Computed values

## Ba$_{3}$V$_{2}$O$_{8}$ (R-3m), point defect Ir$_\text{V}$, 1 in 8
r2SCAN meta-GGA results
computed widest band gap in the vicinity of the Fermi level: 1.783 eV
computed energy separation between the highest filled and lowest empty states: 1.687 eV
experiment: undoped Ba3V2O8 (R-3m): band gap 3.8 eV (powder, diffuse reflectance)

## NaBiHf$_{2}$O$_{6}$ (C2/m), vanadium at the hafnium position, 1 in 6
DFT (PBEsol) results
remark: doubtful: differences from other cells or methods may come from unequal k-meshes, smearings or other settings
maximum atom-resolved spin moment: 0.714 μ_B

## Ca$_{2}$Ni$_{12}$P$_{7}$ (P-6), point defect Te$_\text{P}$ (9-fold site), 1 in 14
r2SCAN meta-GGA results
unit-cell edge length a: 9.065 angstrom
unit-cell parameter c: 3.686 angstrom
avg. dopant–NN distance (9 neighbors): 2.642 angstrom
volumetric strain based on volume per atom: 2.567 %

## Sc2Pt5Zn (Pbam), (100) surface, 11.1 Å film
WC results
work function φ: 3.81 eV